{"compound": "orthorhombic Zr₂CoRuNi₂Si₄", "space_group": "C222", "method": "optB88-vdW", "net magnetic moment μ [μ_B/atom]": 0.05}
{"compound": "orthorhombic SnCoZr₂Ge₃", "space_group": "Cmcm", "method": "DFT-PBE", "net magnetic moment μ [μ_B/atom]": 0.00}
{"compound": "orthorhombic LaMnSi₂", "space_group": "Cmcm", "system": "-3% biaxial strain in the (100) plane, other dimensions held", "method": "DFT (LDA)", "net magnetic moment μ [μ_B/atom]": 0.38, "observed": "LaMnSi2 (Cmcm): net moment 0.45 μB/atom (extrapolated to infinite field, at 4.2 K, by magnetic measurements, on a polycrystal)"}
{"compound": "orthorhombic Fe₂CoCu", "space_group": "Pmmm", "system": "on the lattice of Fe2CoPd", "method": "WC", "net magnetic moment μ [μ_B/atom]": 1.74}
{"compound": "calcite-type chromium borate", "method": "DFT-HSE06", "net magnetic moment μ [μ_B/atom]": 0.60}
{"compound": "Fe", "space_group": "Fm-3m", "method": "PW91", "remark": "doubtful", "net magnetic moment μ [μ_B/atom]": 0.52, "observed": "Fe (phase not stated): saturation moment per atom 2.2 μB (300 K, bulk value)"}
{"compound": "rhombohedral AgCrS₂ (silver chromium disulfide)", "space_group": "R3m", "method": "DFT-r2SCAN", "net magnetic moment μ [μ_B/atom]": 0.75}
{"compound": "trigonal WCrRu₂N₄", "space_group": "P3m1", "method": "AM05", "remark": "not the ground state; doubtful: differences from other cells or methods may come from unequal k-meshes, smearings or other settings", "net magnetic moment μ [μ_B/atom]": 0.17}
{"compound": "double perovskite Ba₂GdSbO₆", "method": "PBE+U", "net magnetic moment μ [μ_B/atom]": 0.70}
{"compound": "CaMnAsBi", "space_group": "I4/mmm", "method": "DFT-r2SCAN", "net magnetic moment μ [μ_B/atom]": 0.00}
{"compound": "hexagonal SbVS₄", "space_group": "P6̄m2", "system": "spins alternating (0001) planes", "method": "vdW-DF-cx", "net magnetic moment μ [μ_B/atom]": 0.00}
{"compound": "tetragonal CaRuO₂S", "space_group": "P4/mmm", "system": "on the lattice of SrRuO2S", "method": "DFT-r2SCAN", "remark": "doubtful", "net magnetic moment μ [μ_B/atom]": 0.20}